First-principles data

copper manganese fluoride (CuMn2F9) (space group P-3m1) was studied in r²SCAN+U (remark: has imaginary modes; without LO-TO splitting), where its highest phonon wavenumber at q = 0 (without LO–TO splitting) equals 571 1/cm.

Within r2SCAN meta-GGA, AgBiCr2O8 (space group P-3m1) (remark: has imaginary modes; without LO-TO splitting) is found to have a highest phonon wavenumber at q = 0 (without LO–TO splitting) of 1034 1/cm.

AgFe(SeO3)2 (space group Pna2_1) was studied in r²SCAN+U (remark: without LO-TO splitting), where its highest phonon wavenumber at q = 0 (without LO–TO splitting) equals 815 1/cm.

Ge2TeSe (space group Pmc2_1) was studied in r²SCAN+rVV10 (remark: without LO-TO splitting), where its highest phonon wavenumber at q = 0 (without LO–TO splitting) equals 205 1/cm.

Within r2SCAN meta-GGA, zinc-blende ZnSe (space group F-43m) (remark: without LO-TO splitting) is found to have a highest phonon wavenumber at q = 0 (without LO–TO splitting) of 204 1/cm. Experimentally, it has a highest zone-centre phonon of 205 cm⁻¹ (zinc blende, powder, 300 K, Raman scattering).

strontium scandium iridium oxide (Sr2ScIrO6) (space group C2/m) was studied in r2SCAN meta-GGA (remark: has imaginary modes; without LO-TO splitting), where its highest phonon wavenumber at q = 0 (without LO–TO splitting) equals 805 1/cm.

Sr2FeSbO6 (space group C2/m) was studied in r²SCAN+U (remark: without LO-TO splitting), where its highest phonon wavenumber at q = 0 (without LO–TO splitting) equals 763 1/cm.

CdSbS2Cl (space group Pnma) was studied in r2SCAN meta-GGA (remark: without LO-TO splitting), where its highest phonon wavenumber at q = 0 (without LO–TO splitting) equals 334 1/cm.